We ran MACE-MPA-0 (machine-learned potential) on ordered Cd₀.₅Zn₀.₅Se₀.₅Te₀.₅ (R3m, no. 160) (+2.4% biaxial strain parallel to (10-10)) and found that its total energy per atom referenced to zero strain is 7.093 meV atom⁻¹ and its average in-plane stress (σxx + σyy)/2 (tensile > 0) is 1.552 GPa.
When InAlP2 (P3m1) is calculated with DFT (PBEsol), the lattice parameter along the a axis is 3.999 Å, the cell length c is 6.587 Å, the calculated density is 3.708 g/cc and the nearest-neighbor distance averaged over all atoms is 2.412 Å.
When TaWS₄ (P-6m2, no. 187) (+3% biaxial strain parallel to (0001)) is calculated with r2SCAN+D3(BJ), the N(E) within ~0.2 eV of EF is 0.417 states/eV per atom, the total energy per atom referenced to zero strain is 29.03 meV atom⁻¹ and the average in-plane stress (σxx + σyy)/2 (tensile > 0) is 7.936 GPa.
Measurements on unstrained YAsO4 (I41/amd) find a highest zone-centre phonon of 888 cm⁻¹ (powder, Raman). When chernovite-(Y) (yttrium arsenate) ([100] axis strained by +1.6%, remaining dimensions unchanged) is calculated with DFT (PBE) (remark: without LO-TO splitting), the top zone-centre optical mode is 825 cm-1.
In experiments on unstrained LiBiO3 (Pccn), the optical gap is 1.8 eV (diffuse reflectance). When lithium bismuthate (R-3c, no. 167) (in the LiNbO₃ lattice) is calculated with r2SCAN meta-GGA, the calculated VBM–CBM gap is 1.76 eV.
When YAlSe₃ (R32, no. 155) (-1% biaxial strain parallel to (0001)) is calculated with PBE0@PBE, the calculated VBM–CBM gap is 2.65 eV.
We ran DFT (PBEsol) on In2Al3NP4 (Cm) and found that its atomic volume is 19.8 Å3/atom.
When PbTi₂SiO₈ (P3m1, no. 156) (pressurized to 3 GPa) is calculated with DFT (PBEsol), the atomic volume is 23.5 Å3/atom.
When Pd3Ga7 (Im-3m) is calculated with r2SCAN meta-GGA, the N(E) within ~0.4 eV of EF is 0.220 states/eV per atom.
We ran PET-MAD-S 1.6 (machine-learned potential) on ordered AgInSe₀.₅S₁.₅ (C2, no. 5) (remark: without LO-TO splitting) and found that its top zone-centre optical mode is 308 cm-1.
When ordered InSe₀.₇₅S₀.₂₅ (P3m1, no. 156) is calculated with GW (G0W0@PBE), the calculated min. direct gap is 0.907 eV.
We ran rigid-ion Morse (force field) on Sr₂CaO₃ (P-3m1, no. 164) (-2.4% biaxial strain parallel to (0001)) and found that its total energy per atom referenced to zero strain is 7.870 meV atom⁻¹ and its average in-plane stress (σxx + σyy)/2 (tensile > 0) is -3.443 GPa.
As measured, unstrained SnO (P4/nmm) has a band gap of 0.7 eV (indirect, approximate). We ran PBE0@PBE on stannous oxide (Pmn2₁, no. 31) ([001] axis strained by +1%, remaining dimensions unchanged) and found that its calculated VBM–CBM gap is 2.67 eV.
When ordered Sn₀.₅Si₀.₅O₂ (C222₁, no. 20) (uniaxially strained by +0.8% along [100]) is calculated with DFT (PBE) (remark: without LO-TO splitting), the top zone-centre optical mode is 1023 cm-1.
When ZrMoN2 (P-3m1) (+2% uniaxial strain along [1-100]) is calculated with MACE-MPA-0 (machine-learned potential), the atomic volume is 11.5 Å3/atom.
When ordered Hf₀.₂₅Zr₀.₇₅O₂ (Pmm2, no. 25) (uniaxially strained by +2% along [010]) is calculated with DFT (PBEsol), the total energy per atom referenced to zero strain is 3.038 meV atom⁻¹ and the σ_uniaxial (tensile > 0) is 4.578 GPa.